C5H10F6N2O4S2 (P21/c) was studied in SevenNet-0+D3(BJ) (machine-learned potential), where its average volume per atom equals 10.4 Å³/atom. Experimentally, it has a volume of 11.18 Å³/atom (133 K, diffraction).
Mn4NiC2As (P-6m2) was studied in BEEF-vdW, where its average volume per atom equals 11.0 Å³/atom.
HfNb2N (P4/nmm) was studied in PBEsol, where its E_f equals -0.89 eV atom⁻¹.
Within r2SCAN+rVV10, LiLa2FeO6 (R-3) (-2% biaxial strain in the (11-20) plane) (remark: not the ground state) is found to have a net magnetic moment μ of 0.30 μB/atom.
Within LAK, ScBN2 (P3m1, No. 156) (keeping the AlBN2 lattice) is found to have a calculated E_gap of 0.00 eV.
Y2AlBN4 (P-6m2, No. 187) (keeping the In2AlBN4 lattice) was studied in PBEsol, where its DOS within ~0.2 eV of EF equals 0.481 states/eV per atom.
Within HSE06, Mo3WO12 (Cm, No. 8) (+1% (001) biaxial strain) is found to have a calculated E_gap of 3.15 eV.
Within MACE-MPA-0 (machine-learned potential), FeNi3S4 (P-43m, No. 215) is found to have an isotropic aggregate VP of 4.435 km s⁻¹, a transverse acoustic velocity vT in polycrystalline form of 2.249 km s⁻¹ and a θD from elastic constants of 294.6 K.
Within LDA, SnH3BrClF (Pnma, No. 62) (remark: doubtful) is found to have an electron effective mass of 2.10 m_e.
Within r2SCAN, MgHfTiO5 (Cmc21) (+1.6% biaxial strain in the (001) plane) is found to have an average volume per atom of 12.5 Å³/atom.
Ba2SrCaSe3S (P1, No. 1) was studied in r2SCAN+rVV10+SOC (remark: doubtful: it includes the strain energy of another functional's geometry), where its E_f equals -2.38 eV atom⁻¹.
CdAlPTe (R3m) was studied in r2SCAN, where its θD from elastic constants equals 272.8 K.
TaCo (P4/nmm) was studied in HSEsol, where its calculated E_gap equals 0.00 eV.
NiCuAsO (P4/nmm) was studied in PBEsol (remark: doubtful), where its DOS within ~0.2 eV of EF equals 0.641 states/eV per atom.
Ni5Co2Sn (I4/mmm) (at 5 GPa) was studied in PBEsol+DMFT, where its maximum long-time d-shell magnetic moment in the paramagnetic phase equals 1.113 Bohr magnetons, its maximum short-time (τ = 0) d-shell moment equals 1.695 Bohr magnetons and its m*/m_band equals 2.398.
Ag2Al2STe3 (P1, No. 1) (ordered, space group P1, 42% unlike pairs) was studied in LDA, where its hole conductivity effective mass (directional harmonic mean) equals 0.310 m_e.
Pb2CdSnSe4 (R-3m, No. 166) was studied in r2SCAN+SOC, where its E_f equals -0.54 eV atom⁻¹.
Within LDA, MoW2Se3Te3 (P3m1) is found to have a DOS within ~0.2 eV of EF of 0.377 states/eV per atom.
Within BEEF-vdW, Ba2LiAg3Sn4 (P-4m2, No. 115) is found to have an average volume per atom of 28.2 Å³/atom.
A sheet of Hf4Se3Te5 was studied in PBEsol, where its DOS within ~0.2 eV of EF equals 0.263 states/eV per atom.
Zn2PbTe4 (I-42m, No. 121) was studied in PBEsol, where its DOS within ~0.2 eV of EF equals 0.299 states/eV per atom.
Zr2Ni12Si7 (P-3) was studied in MACE-MPA-0 (machine-learned potential), where its min. optical phonon freq. at Γ (imag. as negative) equals -88.09 1/cm.
Within PBEsol, Ta2TiBi (Cmcm, No. 63) is found to have an average volume per atom of 19.4 Å³/atom.
Within r2SCAN, Ti3Co2NiSi3 (Cm, No. 8) (+0.75% (001) biaxial strain) is found to have a DOS within ~0.2 eV of EF of 0.579 states/eV per atom, a strain energy of 1.116 meV per atom and a ⟨σ∥⟩ (tension positive) of 1.538 GPa.